First-principles data

1. α-GeS, two-dimensional structure, thickness of 3 layers: rev-vdW-DF2 valence band maximum below the vacuum level 5.1 eV [experiment: GeS (orthorhombic layered, Pnma): ionisation energy 5.74 eV (XPS)]
2. SnSSe (space group Cm), sheet, 2 layers: r2SCAN+D3(BJ) (remark: doubtful) valence band maximum below the vacuum level 6.3 eV